Computed values

Formula & Space group & Case & Method & Average volume per atom [Å3/atom] & measured \\
\hline
Rb2HCl & P4/mmm & - & r2SCAN & 33.4 & - \\
CaSnO3 (calcium tin oxide) & R-3 & -2% biaxial strain in the (0001) plane & r2SCAN & 13.1 & unstrained CaSnO3 (R-3): volume 13.29 Å³/atom (diffraction) \\
Al2GaPt9 & P-3m1 & - & SCAN+rVV10 & 14.2 & - \\
BaO8Ta2Ti & C2/m & - & HSE06 & 17.0 & - \\